Experimentally, SiO2 (P41212) at ambient pressure has a volume of 14.11 Å³/atom (10 K, diffraction). With r2SCAN meta-GGA, we obtain for SiO$_{2}$ (silicon dioxide) (P4$_{1}$2$_{1}$2) (at 4 GPa) a volume of 12.1 Å³/atom.